- orthorhombic SbZn, (001) slab, t_film = 12.3 Å: HSE06@PBE calculated bandgap 0.68 eV; vs measured: bulk SbZn (Pbca): band gap = 0.5 eV